Computed values

Compound, Symmetry, Case, Theory, Remark, Result, experiment
W6Fe6C, Fd-3m, (100) surface, r2SCAN meta-GGA, -, work function φ 4.23 eV, -
HfMn6GaSn5, P-6m2, -, r2SCAN meta-GGA, -, total magnetic moment per atom 0.00 μB per atom, -
CoZn4, I4/m, -, r2SCAN+rVV10, -, E_f -0.03 eV per atom, -
Rb3OCl, Pnma, -, r2SCAN+rVV10, -, crystallographic density D_x 3.59 g/cm3; energy relative to the most stable decomposition products -4 meV per atom; atomization energy per atom 2.93 eV per atom, -
Ba3Tl2O, Cmcm, -, r2SCAN+rVV10, -, crystallographic density D_x 6.43 g/cm3; energy relative to the most stable decomposition products 78 meV per atom; atomization energy per atom 3.61 eV per atom; DOS(E_F) 0.15 per eV per atom, -
CsNi2As2, C2/m, (001)-oriented surface, "BEEF-vdW, on RPBE's structures", relaxed again to a volume 8% larger than its try's, energy of adsorption E_ad of hydrogen at the BEEF-vdW level 0.64 eV; energy of adsorption E_ad of sulfur at the BEEF-vdW level -0.75 eV; BEEF-vdW adsorption energy of H relative to that of S 1.39 eV, -
AgMgGaSe3, Cm, -, HSE06 hybrid DFT, -, calculated E_g^dir 1.31 eV; calculated band-gap energy (incl. SOC) 1.24 eV; crystallographic density D_x 4.74 g/cm3; energy relative to the most stable decomposition products 26 meV per atom, -
SrGaAlSe4, P4/nbm, -, r2SCAN meta-GGA, -, calculated E_g^dir 2.60 eV, -
Ba3Al3N5, P-1, -, r2SCAN meta-GGA, -, STH level depth 1.01 eV; hole self-trapping energy 0.297 eV, -
Mn2CrSbO6, R3, start: HSE06, spin-polarised G₀W₀@HSE06 (with r2SCAN+U's spin-orbit coupling added), -, "QP band gap E_g (G0W0/HSE06, with SOC) 4.00 eV; conduction band edge spin splitting (HSE06+G0W0 with SOC) 0.00 eV; HSE06+G0W0+SOC energy of the lowest empty d level relative to the conduction band minimum 1.44 eV", -
Ca16CoSi7O32, P1, -, r2SCAN meta-GGA, -, average volume per atom 12.4 Å^3/atom, -
Rb3Pt4Tl4, I-43m, (110)-oriented surface, RPBE, -, work function φ 1.90 eV, -
HfBeBi, P4/nmm, -, r2SCAN+rVV10, -, crystallographic density D_x 10.34 g/cm3; energy relative to the most stable decomposition products 517 meV per atom; atomization energy per atom 4.15 eV per atom; DOS(E_F) 0.72 per eV per atom, -
Ca4Al6O13 (C4A3), I-43m, -, r2SCAN meta-GGA, -, bulk elastic modulus 101 GPa, -
Y4BSe3, Cmmm, -, r2SCAN meta-GGA, -, E_f -1.70 eV per atom, -
MgCdO2, P3m1, -, r2SCAN meta-GGA, -, lowest hole effective mass in any crystal direction 1.71 m0; largest principal effective mass of holes 20.98 m0; depth of the highest opposite-spin valence state below the valence band maximum 0.00 eV; energy separation between the highest and second-highest valence bands at the VBM k-point 0.00 eV, -
Sc4Mg, C2/m, -, r2SCAN+rVV10, -, crystallographic density D_x 2.79 g/cm3; energy relative to the most stable decomposition products 30 meV per atom; atomization energy per atom 3.72 eV per atom; DOS(E_F) 0.71 per eV per atom, -
In7GaO12, C2/c, -, HSE06 hybrid DFT, -, calculated E_g^dir 2.69 eV, -
AgCdGaTe3, Cc, (101)-oriented surface, r2SCAN+rVV10, -, specific surface energy 0.40 J m-2, -
ZnTe (zinc telluride), P6_422, interstitial Ni, "the study of a defect (r2SCAN+rVV10, against HSE06's band edges)", -, "formation energy of the defect with the Fermi level at mid-gap, under growth conditions that favour it 1.02 eV; midgap interstitial formation energy E_form relative to the elemental phase 0.94 eV", -
tetragonal NiZn, -, -, the RPA on the volume (on r2SCAN's orbitals), -, equilibrium volume V_0 within the random phase approximation (RPA) 11.92 Å^3/atom, volume 12.19 Å³/atom (diffraction)
FeB2 (iron diboride), Pnma, -, r2SCAN+rVV10, -, bulk elastic modulus 331 GPa, -
Hf3Si2, P4/mbm, -, r2SCAN+rVV10, -, crystallographic density D_x 11.04 g/cm3; energy relative to the most stable decomposition products -22 meV per atom; atomization energy per atom 6.80 eV per atom; DOS(E_F) 0.64 per eV per atom, density 10.92 g/cm³ (U3Si2 type)
YInN2, Pna21, -, HSE06 hybrid DFT, -, calculated E_g^dir 2.78 eV; crystallographic density D_x 5.80 g/cm3; energy relative to the most stable decomposition products 152 meV per atom, -